Simulation summary

tetragonal TlPO3 in P-421c, #114, uniaxial [001] strain of -0.5% | DFT-PBEsol | hole conductivity effective mass (directional harmonic mean) 1.276 m_e | energy relative to the unstrained structure 0.075 meV per atom | longitudinal stress in uniaxial tension (+) or compression (−) -0.093 GPa
tetragonal ZnMnPb2O4 in P4/mmm, #123 | vdW-DF-C09 (remark: not the ground state) | total magnetic moment per atom 0.0 μB/atom
tetragonal GeSi4C5 in I-4, #82, under uniaxial strain of -3% in the [110] direction, other dimensions fixed | DFT-PBEsol | electron effective mass m* 0.30 m_e
tetragonal WZrO5 in I4mm, #107 | revPBE (remark: doubtful) | electron effective mass m* 0.43 m_e
monoclinic ZnMgO2 in C2/m, #12 | DFT (LDA) | mass density 4.214 g/cc | mean nearest-neighbour (NN) spacing 1.922 Å | a-axis lattice constant 9.972 Å | cell parameter along the b axis 7.745 Å | c lattice constant 6.434 Å | β (conventional cell) 129.5 deg
rhombohedral ZrAl2BaO6 in R32, #155 | DFT-PBE (remark: doubtful: it includes the strain energy of another functional's geometry) | ΔHf -2.9 eV atom⁻¹
rhombohedral TaZrCSi in R3m, #160 | DFT (r2SCAN) | electronic DOS in a window of about ±0.2 eV centered on the Fermi energy 0.660 states/eV per atom | average band velocity magnitude at EF 3.937 10⁵ m/s
rutile GeO2 in P42/mnm, #136 | DFT-PBEsol | a-axis lattice constant 4.428 Å | c lattice constant 2.884 Å | mass density 6.145 g/cc | mean nearest-neighbour (NN) spacing 1.884 Å | minimum first-shell distance around Ge 1.884 Å | longest Ge bond length in the first coordination shell 1.918 Å [expt.: a = 4.396 Å (298 K, X-ray powder diffraction), density 6.28 g/cm³ (tetragonal, single crystal)]
gray selenium (Se), (0001)-plane biaxial strain: +1.6% | PET-MAD-S 1.6+D3(BJ) (machine-learned potential) (remark: doubtful: it relaxed to a cell whose proportions differ from the given one's by over 8%) | softest optical mode frequency at q = 0 (negative if unstable) 89.22 cm⁻¹
orthorhombic ZnBe2F6 in C222, #21 | PET-OMat-S (machine-learned potential) | average volume per atom 16 Å³/atom
Cd2ZnCl6 in C2/m, +0.8% biaxial strain in the (010) plane | DFT (LDA) | energy relative to the unstrained structure 0.501 meV per atom | direction-averaged in-plane stress σip (positive for tension) 0.445 GPa
tetragonal Cr2MoTiC2 in P4mm, #99 | SevenNet-0 (machine-learned potential) | ΔHf -0.4 eV atom⁻¹
monoclinic PtHfS4 in P2/m, #10 | PBE+D3(BJ) | hole conductivity effective mass (directional harmonic mean) 0.570 m_e
Rh2NiAgAl12 in I4/mmm, at 2 GPa | DFT (r2SCAN) | average volume per atom 15 Å³/atom
MnOBr, sheet | r2SCAN+rVV10 | electronic DOS in a window of about ±0.2 eV centered on the Fermi energy 0.339 states/eV per atom | spin polarization near EF 100 % | largest local spin magnetic moment μ_spin 3.879 μ_B
monoclinic ZrHfS4 in C2/m, #12 | optB88-vdW (remark: doubtful: it includes the strain energy of another functional's geometry) | ΔHf -1.8 eV atom⁻¹
tetragonal Ga4N2PAs in I-42m, #121, (110)-plane biaxial strain: +1% | PET-MAD-S 1.6 (machine-learned potential) | average volume per atom 16 Å³/atom
tetragonal Mg3CdO4 in P-4m2, #115 | MACE-MPA-0 (machine-learned potential) | bulk modulus B 101 GPa
orthorhombic Sn2Cu3Ni3 in Amm2, #38, (100)-plane biaxial strain: -2.4% | DFT-PBE | average volume per atom 13 Å³/atom
RuIrSi4 in R-3m, on the lattice of RuCoSi4 | DFT-PBE | mean nearest-neighbour (NN) spacing 2.390 Å | average Ir-site bond length (8 nearest neighbors) 2.412 Å
orthorhombic Si2N2O in Cmc21, #36, (001)-plane biaxial strain: -2.4% | DFT-PBEsol | energy relative to the unstrained structure 13.40 meV per atom | direction-averaged in-plane stress σip (positive for tension) -6.955 GPa
orthorhombic NbTi2HfO8 in Cmmm, #65, at the lattice parameters of HfTi2VO8 | DFT-PBEsol (remark: doubtful) | electronic DOS in a window of about ±0.4 eV centered on the Fermi energy 0.350 states/eV per atom
cubic SrTiO3 in Pm-3m, -0.8% uniaxial strain along [110] | DFT-PBE | energy relative to the unstrained structure 0.673 meV per atom | longitudinal stress in uniaxial tension (+) or compression (−) -2.172 GPa
orthorhombic NiRb2Te2 in Immm, #71, uniaxial [010] strain of -2% | MACE-MPA-0 (machine-learned potential) | average volume per atom 35 Å³/atom